Simulation summary

1. MgZnHF$_3$ [#63], (110) face, 9.0 Å film: PBE E$_{vac}$ − E$_{CBM}$ 2.02 eV
2. Ga$_2$AlPSb$_2$ [#156], neutral Sb vacancy (V$_\text{Sb}$) (next to 3 Al and 1 Ga), 24-atom cell, from the pure elements: TPSS (remark: doubtful: it includes the strain energy of another functional's geometry) E$_{form}$ 2.60 eV
3. HfSnS$_4$ [#4], (100) face, 6.2 Å film: RPBE calculated bandgap 1.60 eV
4. ordered Hg$_{0.5}$Zn$_{0.5}$S$_{0.5}$Se$_{0.5}$ [#25]: PBEsol unit cell dimension a 4.009 Å, unit-cell edge length b 4.064 Å, c 5.812 Å
5. Ca$_3$BN$_3$ [#123], (110) face, 12.6 Å film: PBE ⟨d$_{NN}$⟩ 1.895 Å, height difference between the highest and lowest nuclei in the film 10.11 Å, minimum distance between any two atoms 1.354 Å
6. Li$_2$TiO$_3$ [#15], (010) face, 12.8 Å film: PBEsol E$_{surf}$ 2.11 J/m²
7. MoReS4 [Cm], sheet, 1 layer: PBE+D3(BJ) E$_f$ -0.60 eV/atom
8. CsRb3Cl2Br2 [I4/mmm]: PBE electron effective mass 0.41 m_e
9. CuO [P42/mmc]: PBE unit cell dimension a 2.945 Å, c 5.159 Å, calculated density 5.902 g/cc, ⟨d$_{NN}$⟩ 1.958 Å, minimum distance between any two atoms 1.958 Å [experimental value: CuO (C2/c): density = 6.45 g/cm³ (298 K)]
10. Ti$_3$CN$_2$ [#139], (001) face, 6.4 Å film: PBEsol electron work function 2.98 eV
11. PtNiGeSi [#4], (100) face, 9.7 Å film: r²SCAN (remark: doubtful: it includes the strain energy of another functional's geometry) E$_{surf}$ 0.70 J/m²
12. Sc$_2$InN$_3$ [#164], (10$\bar{1}$0) face, 5.6 Å film: r²SCAN ⟨d$_{NN}$⟩ 2.031 Å, height difference between the highest and lowest nuclei in the film 4.475 Å, minimum distance between any two atoms 2.012 Å
13. HfSnS2Se2 [P3m1], neutral Sn-on-Se antisite (next to 3 Sn), 24-atom cell: PBE+D3(BJ) calculated E$_{LUMO}$ − E$_{HOMO}$ 0.091 eV
14. Hf$_3$C$_2$N [#139], W-for-Hf substitution (W$_\text{Hf}$) (next to 2 C and 4 N), 1 in 15: PBEsol substitution energy E$_{sub}$ 3.27 eV
15. Pd$_5$CaSe [#123], Al-for-Ca substitution (Al$_\text{Ca}$), 1 in 4: r²SCAN D(E) averaged from about 0.4 eV below to about 0.4 eV above E$_F$ 0.369 states/eV per atom
16. ordered W$_{0.25}$Mo$_{0.75}$Se$_{0.25}$Te$_{1.75}$ [#156], As-for-Te substitution (As$_\text{Te}$) (site 5 of 7), 1 in 28: PBE (remark: doubtful: the moment doesn't fit the electron count, so bands are partly filled on this k-mesh) net spin magnetization integrated over the cell 0.625 Bohr magnetons, maximum local spin moment 0.143 Bohr magnetons
17. ordered Ga$_{1.5}$Al$_{0.5}$O$_3$ [#8], neutral Al-on-Ga antisite (Al$_\text{Ga}$) (site 1 of 3), 30-atom cell: PBE0@PBE calculated largest gap near E$_F$ 5.001 eV, calculated E$_{LUMO}$ − E$_{HOMO}$ 5.001 eV [experimental value: Ga1.5Al0.5O3 (alloy, monoclinic beta, C2/m): band gap = 5.15 eV (film, XPS energy loss onset)]
18. Ga2Al3AsSb4 [Imm2]: PBE (remark: without LO-TO splitting) highest Γ-point phonon frequency 333 1/cm
19. SiGe$_5$C$_6$ [#157]: PET-OMat-S (machine-learned potential) bulk modulus B$_0$ 167 GPa
20. HfPt$_2$S$_5$Te [#8]: optB88-vdW calculated bandgap 0.00 eV
21. VTeSe [#156], sheet, 2 layers: PBE+D3(BJ) net spin moment 0.27 μB per atom
22. ordered WSe$_{0.25}$Te$_{1.75}$ [#6], sheet, 1 layer: PBE+D3(BJ) calculated bandgap 0.00 eV
23. ordered Ge$_{0.25}$Si$_{0.75}$ [#156]: r²SCAN bulk modulus B$_0$ 91 GPa
24. β-Ga2O3 [C2/m]: HSE06@PBE calculated bandgap 3.68 eV [experimental value: band gap = 4.8 eV]
25. ordered Sn$_{0.5}$Ge$_{0.5}$Se [#36], (110) face, 8.3 Å film: LDA IP 4.71 eV
26. ordered PbS$_{0.125}$Se$_{0.375}$Te$_{0.5}$ [#12]: AM05 (remark: doubtful: it includes the strain energy of another functional's geometry) E$_f$ -0.44 eV/atom
27. Ga$_3$SeS$_2$ [#12]: PBE+D3(BJ) hole effective mass (harmonic mean over directions) 0.327 m_e, Voigt–Reuss–Hill shear modulus 19.97 GPa, E$_{Hill}$ 49.78 GPa
28. Y3ScO6 [R3], Cd substituting for Y (site 3 of 3), 1 in 9: PBE unit cell dimension a 5.692 Å, c 14.99 Å, average of the 6 shortest interatomic distances from the doping site 2.372 Å, atomic volume change ΔΩ/Ω$_0$ 0.204 %
29. Ge5Si7 [Cm], Ga substituting for Si (site 1 of 7), 14.3% Ga: GFN1-xTB (tight binding) calculated E$_{LUMO}$ − E$_{HOMO}$ 0.000 eV
30. ordered MoAs$_{0.5}$P$_{0.5}$ [#26], (010) face, 19.2 Å film: PBE ⟨d$_{NN}$⟩ 2.458 Å, height difference between the highest and lowest nuclei in the film 17.82 Å, minimum distance between any two atoms 2.337 Å
31. NbO [#221], neutral Nb vacancy (V$_\text{Nb}$), 24-atom cell: r²SCAN (remark: doubtful: the average over energy may be far from the value at the Fermi level itself, and can even change the other way) D(E) averaged from about 0.4 eV below to about 0.4 eV above E$_F$ 0.332 states/eV per atom
32. LaMnSi [#129], (100) face, 8.0 Å film: PBE ⟨d$_{NN}$⟩ 2.552 Å, height difference between the highest and lowest nuclei in the film 6.240 Å, minimum distance between any two atoms 2.337 Å